Compound  Space group  observed  Theory  Volume [Å³/atom]
ThAgZn  P63/mmc  -  DFT-r2SCAN  22
B$_{4}$C$_{2}$LaTh  #166  -  DFT-r2SCAN  13
Cs$_{2}$CuRbS$_{4}$TeW  #11  -  r²SCAN+rVV10  34
Y2Ir  Pnnm  -  DFT-r2SCAN  29
ClGe$_{2}$SY$_{2}$  #129  -  DFT-r2SCAN  21
In$_{21}$Li$_{17}$O$_{40}$  #1  -  DFT-r2SCAN  11
Nb3Ge  P42/n  Nb3Ge (Pm-3n): volume = 17.25 Å³/atom (diffraction)  DFT-r2SCAN  17
Ga$_{3}$STe$_{2}$  #63  -  optB86b-vdW  28
Cr6C5N  P-62m  -  DFT-r2SCAN  8
Ba$_{7}$Ca$_{16}$P$_{16}$Zn  #156  -  LAK  31
B$_{3}$IrNi$_{4}$  #140  -  DFT-r2SCAN  9
BrCd$_{2}$PSe$_{2}$Zn$_{2}$  #164  -  r²SCAN+rVV10  23
Mo2GeN  P63/mmc  -  DFT-r2SCAN  13
Al$_{16}$CrPb$_{7}$S$_{16}$Se$_{16}$  #3  -  HSEsol  24
Cs$_{2}$Te$_{26}$Zn$_{25}$  #115  -  r²SCAN+rVV10  29
olivine-type Mg$_{2}$S$_{4}$Si  #62  -  r²SCAN+rVV10  20
C$_{2}$N$_{3}$NaNb$_{4}$  #166  -  DFT-r2SCAN  11
Ta3AsS6  P6322  -  r²SCAN+rVV10  19
CuIrPt$_{6}$Si$_{4}$  #215  -  OFR2  15
h-BN-type zinc(II) oxide  -  ZnO (P63mc): volume = 11.90 Å³/atom (293 K, diffraction)  DFT-r2SCAN  11
InSi$_{2}$Tb$_{6}$  #71  -  DFT-r2SCAN  27
Al$_{5}$BeLi$_{4}$Mg$_{4}$NaTe$_{20}$Zn$_{5}$  #82  -  DFT-r2SCAN  30
AuCd$_{7}$GaMg$_{23}$O$_{32}$  #8  -  r²SCANh  13
Ba$_{2}$CdHfO$_{5}$  #25  -  DFT-r2SCAN  17
CReTa  #129  -  DFT-r2SCAN  12
Mg$_{3}$Mn$_{2}$N$_{10}$Ti$_{5}$  #8  -  DFT-r2SCAN  10
GdY2Sc2ZrO12  Cm  -  DFT-r2SCAN  12
CrGaMgO$_{4}$  #74  -  DFT-r2SCAN  10
Bi$_{4}$Sb$_{2}$Te$_{3}$  #164  -  r²SCAN+D4  34
AlFe$_{3}$Sc$_{2}$  #194  -  DFT-r2SCAN  15
SrCa3N2F2  P-4m2  -  DFT-HSE06  17
Hf2Co3Al  R-3m  -  DFT-r2SCAN  14